Computed values

PET-OMat-S (machine-learned potential) run on LaSbFe2O6 (R3) (remark: without LO-TO splitting) finished: highest zone-center phonon frequency = 642 cm-1
MACE-MPA-0 (machine-learned potential) run on Pb2Ge3C5 (No. 5) (remark: without LO-TO splitting) finished: highest zone-center phonon frequency = 575 cm-1
PBEsol run on ordered Sn0.5Si0.5O2 (No. 3) finished: calculated band gap = 2.67 eV
PET-MAD-S 1.6 (machine-learned potential) run on MAX-phase Ta2GaC, ε_[0001] = -0.5%, uniaxial finished: energy relative to the unstrained cell = 0.220 meV/atom, uniaxial stress, positive in tension = -1.021 GPa
LDA run on GaIn2N3 (P-3m1), on the lattice of AlIn2N3 finished: calculated band gap = 0.30 eV
PET-OMAD-S (machine-learned potential) run on rock-salt hafnium carbide (No. 225) finished: shear modulus (Hill average) = 160.0 GPa, Young's modulus (Hill average) = 388.8 GPa, elastic constant C11 = 513.5 GPa, elastic constant C12 = 84.03 GPa, elastic constant C44 = 131.2 GPa; vs expt.: shear modulus 193 GPa (300 K), Young's modulus 424 GPa (rock salt), C11 500 GPa, C12 114 GPa (B1 NaCl, 298 K), C44 180 GPa
LDA run on ordered Mg0.5Cd0.5Te (No. 156) finished: mean electron effective mass = 0.10 m_e
PBE run on lanthanum aluminate (LaAlO3) (No. 74), under biaxial strain of +2.4% in the (001) plane finished: volume = 11.6 Å³/atom; vs expt.: unstrained LaAlO3 (Pm-3m): volume 11.11 Å³/atom (diffraction)
SevenNet-l3i5+D3(BJ) (machine-learned potential) run on In2AlN3 (No. 156) finished: shear modulus (Hill average) = 58.66 GPa, Young's modulus (Hill average) = 155.0 GPa, elastic constant C11 = 243.2 GPa, elastic constant C12 = 102.2 GPa, elastic constant C13 = 82.25 GPa, elastic constant C33 = 279.1 GPa
PBEsol run on InAl2P3 (No. 156) finished: hole mass (harmonic mean over directions) = 0.298 m_e
MACE-MPA-0 (machine-learned potential) run on IrCo2Ni (No. 123) (remark: without LO-TO splitting) finished: highest zone-center phonon frequency = 229 cm-1
PBE run on La3Ta2N3O4 (No. 119) finished: density of states within about 0.4 eV of the Fermi level = 0.266 states/eV per atom